rhombohedral Cd₆ZnS₂Se₅ (space group #160) by DFT (PBEsol) => formation energy -0.58 eV atom⁻¹
trigonal MoCrGaC (space group #164) by DFT-LDA => near-Fermi-level density of states (DOS, window half-width ≈ 0.2 eV) 0.791 states/eV per atom
trigonal Ni₂CoIn₂ (space group #156) by DFT (PBEsol) => formation energy 0.07 eV atom⁻¹
orthorhombic cobalt arsenic sulfide (CoAsS) (space group #31) by vdW-DF-C09 => near-Fermi-level density of states (DOS, window half-width ≈ 0.2 eV) 0.097 states/eV per atom
hexagonal VAg₃ (space group #194) by DFT (r2SCAN) => calculated Eg 0.00 eV
cubic neon (Ne) (space group #225) by PET-OMat-S+D3(BJ) (machine-learned potential) => volume per atom 20.2 Å^3/atom
Ir4CuNi3 (space group P-1) by MACE-MPA-0 (machine-learned potential) => transverse sound velocity vt of the polycrystalline aggregate 2.596 km s⁻¹, ΘD (elastic) 368.4 K
Ba4Co2AuZn (space group P-6m2) by SevenNet-0 (machine-learned potential) (remark: without LO-TO splitting) => highest phonon wavenumber at q = 0 (without LO–TO splitting) 107 cm^-1
rhombohedral HfZrMoSe₆ (space group #146) by rev-vdW-DF2 => volume per atom 23.1 Å^3/atom
rhombohedral NiAg₆ (space group #166), on the lattice of PdAg6 by DFT (r2SCAN) => near-Fermi-level density of states (DOS, window half-width ≈ 0.2 eV) 0.373 states/eV per atom
alpha-tungstic oxide (space group #130), +0.75% uniaxial strain along [001] by hybrid DFT (HSE06) => strong-absorption onset (α = 10 μm⁻¹) 3.010 eV, n at 589 nm 2.680, n at 193 nm 1.753, extinction coefficient at 193 nm 1.948 [experimental value: unstrained WO3 (P21/c): refractive index = 2.5 (single crystal, 298 K, mean of principal indices, modified Chaulnes method)]
rhombohedral Na₂HgMnCl₆ (space group #146), spins alternating (10-10) planes by v2-sregTM => max. atomic spin moment ms 4.431 Bohr magnetons
PtCuNi (space group P3m1) by N12 => formation energy 0.04 eV atom⁻¹
C14 YOs₂ (space group #194), +1.2% biaxial strain in the (0001) plane by r2SCAN+rVV10 => calculated Eg 0.00 eV [experimental value: unstrained YOs2 (C14, P63/mmc): band gap = 0 eV (a metal, no gap)]
trigonal InGaAlP₃ (space group #156) by DFT (PBEsol) => second-order elastic constant C13 41.76 GPa, second-order elastic constant C33 153.4 GPa, second-order elastic constant C44 36.22 GPa, polycrystalline Poisson's ratio ν (Hill average) 0.273, Vickers hardness (empirical model) 6.280 GPa, longitudinal wave velocity of the polycrystalline aggregate 5.889 km s⁻¹
rhombohedral Ti₇Ni₆ (space group #166) by SevenNet-l3i5 (machine-learned potential) => formation energy -0.38 eV atom⁻¹
cubic SrTaO₃, +1.5% biaxial strain in the (110) plane by v2-sregTM => near-Fermi-level density of states (DOS, window half-width ≈ 0.2 eV) 0.238 states/eV per atom
orthorhombic Hg₂Cd₂S₃Se (space group #25) by MACE-MPA-0 (machine-learned potential) => bulk modulus B 46 GPa
rhombohedral HgZnS₂ (space group #160) by DFT (PBEsol) => formation energy -0.46 eV atom⁻¹
monoclinic Ag₂P₂O₇ (space group #12) by MACE-MPA-0 (machine-learned potential) => VRH shear modulus G 22.49 GPa, Hill Young's modulus EH 57.65 GPa, polycrystalline Poisson's ratio ν (Hill average) 0.281, longitudinal wave velocity of the polycrystalline aggregate 4.158 km s⁻¹, transverse sound velocity vt of the polycrystalline aggregate 2.293 km s⁻¹, ΘD (elastic) 317.6 K
triclinic C₁₁H₁₂FIN₄O₃ (space group #1), at 1 GPa by rVV10 => volume per atom 9.3 Å^3/atom [experimental value: C11H12FIN4O3 (P1) at ambient pressure: volume = 10.30 Å³/atom (293 K, diffraction)]
tetragonal YRh₂GaGe (space group #129), on the lattice of YRh2GaSi by DFT (PBEsol) => near-Fermi-level density of states (DOS, window half-width ≈ 0.2 eV) 0.615 states/eV per atom, VRH shear modulus G 39.92 GPa, Hill Young's modulus EH 111.3 GPa, second-order elastic constant C11 208.6 GPa, second-order elastic constant C12 154.3 GPa, second-order elastic constant C13 159.2 GPa
Ga2Al3BAs6 (space group Cm), -1.2% biaxial strain in the (010) plane by DFT (PBEsol) => CBM effective mass 0.27 m0
MgHgZnTe3 (space group Imm2) by SevenNet-l3i5+D3(BJ) (machine-learned potential) => softest optical mode frequency at q = 0 (negative if unstable) 23.09 cm^-1
monoclinic CoNi₂Ag₃Al₆ (space group #6) by r2SCAN+rVV10 => near-Fermi-level density of states (DOS, window half-width ≈ 0.4 eV) 0.265 states/eV per atom, spin polarization around the Fermi energy -7.13 %, max. atomic spin moment ms 0.857 Bohr magnetons
rhombohedral In₄AlAsSb₄ (space group #160) by DFT (PBEsol) => near-Fermi-level density of states (DOS, window half-width ≈ 0.2 eV) 0.041 states/eV per atom
WMo2O8 (space group P-3m1) by DFT-LDA => near-Fermi-level density of states (DOS, window half-width ≈ 0.4 eV) 0.279 states/eV per atom
orthorhombic lanthanum yttriate (LaYO₃) (space group #74), -2% biaxial strain in the (100) plane by DFT (PBEsol) => strain energy 11.09 meV per atom, mean in-plane normal stress in the tension-positive convention -5.819 GPa
Ta3WB3 (space group R3m), +2.25% uniaxial strain along [0001] by MS1 => near-Fermi-level density of states (DOS, window half-width ≈ 0.2 eV) 0.413 states/eV per atom
Be3HgS4 (space group P-43m) by hybrid DFT (HSE06) => CBM effective mass 0.23 m0
monoclinic K₂I₃Br (space group #12) by hybrid DFT (HSE06) => calculated minimum vertical band gap 2.903 eV
Pb4Mg2Se5Te (space group P-3m1) by DFT-LDA => formation energy -0.67 eV atom⁻¹